Calculated properties

Sr2Mg12In7 (No. 147); r²SCAN; field gradient Vzz (Sr) -2.37 ×10²¹ V/m²; field gradient's asymmetry (Sr) 0.00; quadrupole coupling size (Sr) 17.5 MHz; highest NQR line (Sr) 2.91 MHz
BaPtRhO6 (No. 149); r²SCAN; bulk over shear modulus 2.81; longitudinal sound speed 4.74 km/s; transverse sound speed 2.33 km/s; mean sound speed 2.61 km/s; Debye temperature 314 K; minimum lattice thermal conductivity 0.85 W/(m K)
SrRuO3 (No. 65); r²SCAN; plasma frequency 2.54 eV; rms Fermi velocity 3.33 ×10⁵ m/s; resistivity times mean free path 27.1 ×10⁻¹⁶ Ω m²; lowest plasma frequency 0.85 eV; highest plasma frequency 4.22 eV; resistivity times mean free path along best axis 10.3 ×10⁻¹⁶ Ω m² [measured: SrRuO3 (Pnma): plasma energy = 3.41 eV (film, Drude-Lorentz fit to ellipsometry)]
CsSn (I41/acd); r²SCAN; electron density of states mass 0.43 m_e; effective density of conduction states at 300 K 7e+18 per cm³; distance to the next conduction band 0.00 eV; hole mass 1.0 m_e; hole density of states mass 0.90 m_e; effective density of valence states at 300 K 2.1e+19 per cm³
Pu2Se3 (No. 62); HSE; calculated least direct gap 0.45 eV
La6Co2In (C2/m); r²SCAN; volume 28.4 Å³/atom
LiBiTi2O6 (No. 146); r²SCAN shifted to the HSE06 gap + SOC; refractive index at long wavelengths 2.39; electronic permittivity 5.71; refractive index at 589 nm 2.50; birefringence at long wavelengths 0.153; birefringence at 589 nm 0.177; Abbe number 17
Sr2PaScSb4 (No. 10); r²SCAN+rVV10; nearest neighbours (Sc–Sb) 3.00 Å; nearest neighbours (Pa–Sb) 3.03 Å; nearest neighbours (Sr–Sb) 3.31 Å